{"compound": "α-FeF3", "method": "r2SCAN+U", "largest atom-resolved magnetic moment [Bohr magnetons]": 4.08, "net magnetization [T]": 0.00, "energetic preference for ferromagnetism over the lowest-lying alternative ordering [meV per magnetic atom]": -134.6, "lab value": "ordered moment = 4.45 μB (rhombohedral, for Fe, neutron diffraction), saturation magnetisation = 0.004 T (300 K, weak ferromagnetic moment)"}
{"compound": "NiMo2O7", "space_group": "I41/amd", "method": "r2SCAN+U+rVV10", "largest atom-resolved magnetic moment [Bohr magnetons]": 1.74, "net magnetization [T]": 0.00, "energetic preference for ferromagnetism over the lowest-lying alternative ordering [meV per magnetic atom]": -2}
{"compound": "orthorhombic Y2CoSnO6", "space_group": "Ibca, orthorhombic", "method": "r2SCAN+U+rVV10", "largest atom-resolved magnetic moment [Bohr magnetons]": 2.62, "net magnetization [T]": 0.00, "energetic preference for ferromagnetism over the lowest-lying alternative ordering [meV per magnetic atom]": -2}
{"compound": "monoclinic K2V2S5", "space_group": "C2/c, monoclinic", "method": "r2SCAN+rVV10", "largest atom-resolved magnetic moment [Bohr magnetons]": 1.01, "net magnetization [T]": 0.11, "spin polarization ratio at the Fermi energy (absolute value) [%]": 100, "energetic preference for ferromagnetism over the lowest-lying alternative ordering [meV per magnetic atom]": 20}
{"compound": "tetragonal Sr2RuO6I", "space_group": "P4/nmm, tetragonal", "method": "r²SCAN", "remark": "the magnetic order is undecided", "largest atom-resolved magnetic moment [Bohr magnetons]": 0.78, "net magnetization [T]": 0.07, "spin polarization ratio at the Fermi energy (absolute value) [%]": 2, "energetic preference for ferromagnetism over the lowest-lying alternative ordering [meV per magnetic atom]": 2}
{"compound": "YFeInGaN4", "space_group": "P21", "method": "r²SCAN", "largest atom-resolved magnetic moment [Bohr magnetons]": 3.37, "net magnetization [T]": 0.00, "energetic preference for ferromagnetism over the lowest-lying alternative ordering [meV per magnetic atom]": -307}
{"compound": "FeAlO3", "space_group": "C2/m", "method": "r2SCAN+U", "largest atom-resolved magnetic moment [Bohr magnetons]": 3.73, "net magnetization [T]": 0.00, "energetic preference for ferromagnetism over the lowest-lying alternative ordering [meV per magnetic atom]": -162.1, "lab value": "FeAlO3 (orthorhombic, Pna21): saturation moment per atom = 0.08 μB (powder, approximate, spontaneous magnetization per Fe)"}
{"compound": "orthorhombic BaFe2O4", "space_group": "Cmc21, orthorhombic", "method": "r²SCAN", "largest atom-resolved magnetic moment [Bohr magnetons]": 3.48, "net magnetization [T]": 0.00, "energetic preference for ferromagnetism over the lowest-lying alternative ordering [meV per magnetic atom]": -452, "lab value": "ordered moment = 3.74 μB (gamma, stuffed tridymite, orthorhombic Cmc2_1, for Fe, 300 K, neutron powder diffraction)"}
{"compound": "RuReO4", "space_group": "P-421m", "method": "r²SCAN", "largest atom-resolved magnetic moment [Bohr magnetons]": 0.55, "net magnetization [T]": 0.00, "spin polarization ratio at the Fermi energy (absolute value) [%]": 0.00, "energetic preference for ferromagnetism over the lowest-lying alternative ordering [meV per magnetic atom]": -10}
{"compound": "cubic Cu3Re4O12", "space_group": "Im-3, cubic", "method": "r2SCAN+U", "largest atom-resolved magnetic moment [Bohr magnetons]": 0.91, "net magnetization [T]": 0.06, "spin polarization ratio at the Fermi energy (absolute value) [%]": 90, "energetic preference for ferromagnetism over the lowest-lying alternative ordering [meV per magnetic atom]": -30}
{"compound": "orthorhombic Cu3Co9O16", "space_group": "C222, orthorhombic", "method": "r2SCAN+U", "largest atom-resolved magnetic moment [Bohr magnetons]": 2.45, "net magnetization [T]": 0.00, "energetic preference for ferromagnetism over the lowest-lying alternative ordering [meV per magnetic atom]": -15}
{"compound": "monoclinic Fe2Au5As3", "space_group": "P21, monoclinic", "method": "r2SCAN+rVV10", "largest atom-resolved magnetic moment [Bohr magnetons]": 2.86, "net magnetization [T]": 0.00, "spin polarization ratio at the Fermi energy (absolute value) [%]": 0.00, "energetic preference for ferromagnetism over the lowest-lying alternative ordering [meV per magnetic atom]": -18}
{"compound": "rhombohedral NaCa2Se", "space_group": "R-3m, rhombohedral", "method": "r²SCAN", "largest atom-resolved magnetic moment [Bohr magnetons]": 0.05, "net magnetization [T]": 0.01, "spin polarization ratio at the Fermi energy (absolute value) [%]": 3}
{"compound": "orthorhombic Ti5VCrSb", "space_group": "Pmm2, orthorhombic", "method": "r²SCAN", "largest atom-resolved magnetic moment [Bohr magnetons]": 3.08, "net magnetization [T]": 0.00, "spin polarization ratio at the Fermi energy (absolute value) [%]": 0.00}
{"compound": "LaTiAs2", "space_group": "R-3m", "method": "r2SCAN+rVV10", "remark": "the magnetic order is undecided", "largest atom-resolved magnetic moment [Bohr magnetons]": 0.31, "net magnetization [T]": 0.00, "spin polarization ratio at the Fermi energy (absolute value) [%]": 0.00, "energetic preference for ferromagnetism over the lowest-lying alternative ordering [meV per magnetic atom]": -3}
{"compound": "monoclinic LiCrBO3(OH)", "space_group": "Cc, monoclinic", "method": "r2SCAN+U", "largest atom-resolved magnetic moment [Bohr magnetons]": 2.43, "net magnetization [T]": 0.00, "energetic preference for ferromagnetism over the lowest-lying alternative ordering [meV per magnetic atom]": -20}
{"compound": "orthorhombic ordered CoPdSn0.25Ge0.75", "space_group": "Amm2, orthorhombic", "method": "r²SCAN", "largest atom-resolved magnetic moment [Bohr magnetons]": 1.69, "net magnetization [T]": 0.00, "spin polarization ratio at the Fermi energy (absolute value) [%]": 0.00, "energetic preference for ferromagnetism over the lowest-lying alternative ordering [meV per magnetic atom]": -53}
{"compound": "Fe3S2I5", "space_group": "I-4", "method": "r2SCAN+U+rVV10", "largest atom-resolved magnetic moment [Bohr magnetons]": 3.73, "net magnetization [T]": 0.00, "energetic preference for ferromagnetism over the lowest-lying alternative ordering [meV per magnetic atom]": -181}
{"compound": "VO", "space_group": "Pmmn", "method": "HSE", "largest atom-resolved magnetic moment [Bohr magnetons]": 2.16, "net magnetization [T]": 0.00, "energetic preference for ferromagnetism over the lowest-lying alternative ordering [meV per magnetic atom]": -357}
{"compound": "rock-salt CrN", "method": "r²SCAN", "largest atom-resolved magnetic moment [Bohr magnetons]": 2.33, "net magnetization [T]": 0.00, "energetic preference for ferromagnetism over the lowest-lying alternative ordering [meV per magnetic atom]": -249, "lab value": "ordered moment = 2.4 μB (for Cr, in the orthorhombic phase below the Néel point, by neutron diffraction)"}
{"compound": "tetragonal Ca3Fe2C2H", "space_group": "I-4m2, tetragonal", "method": "r²SCAN", "largest atom-resolved magnetic moment [Bohr magnetons]": 2.51, "net magnetization [T]": 0.00, "energetic preference for ferromagnetism over the lowest-lying alternative ordering [meV per magnetic atom]": -231}
{"compound": "rhombohedral FeCoGe2", "space_group": "R3m, rhombohedral", "method": "r²SCAN", "remark": "the magnetic order is undecided", "largest atom-resolved magnetic moment [Bohr magnetons]": 3.09, "net magnetization [T]": 0.79, "spin polarization ratio at the Fermi energy (absolute value) [%]": 35, "energetic preference for ferromagnetism over the lowest-lying alternative ordering [meV per magnetic atom]": 1}
{"compound": "orthorhombic Sn2VO6", "space_group": "Amm2, orthorhombic", "method": "r2SCAN+U+rVV10", "remark": "the magnetic order is undecided", "largest atom-resolved magnetic moment [Bohr magnetons]": 0.83, "net magnetization [T]": 0.11, "energetic preference for ferromagnetism over the lowest-lying alternative ordering [meV per magnetic atom]": 0.0}
{"compound": "trigonal Li4TaV2Mo5N12", "space_group": "P321, trigonal", "method": "GGA-PBEsol", "largest atom-resolved magnetic moment [Bohr magnetons]": 0.54, "net magnetization [T]": 0.06, "spin polarization ratio at the Fermi energy (absolute value) [%]": 94, "energetic preference for ferromagnetism over the lowest-lying alternative ordering [meV per magnetic atom]": 13}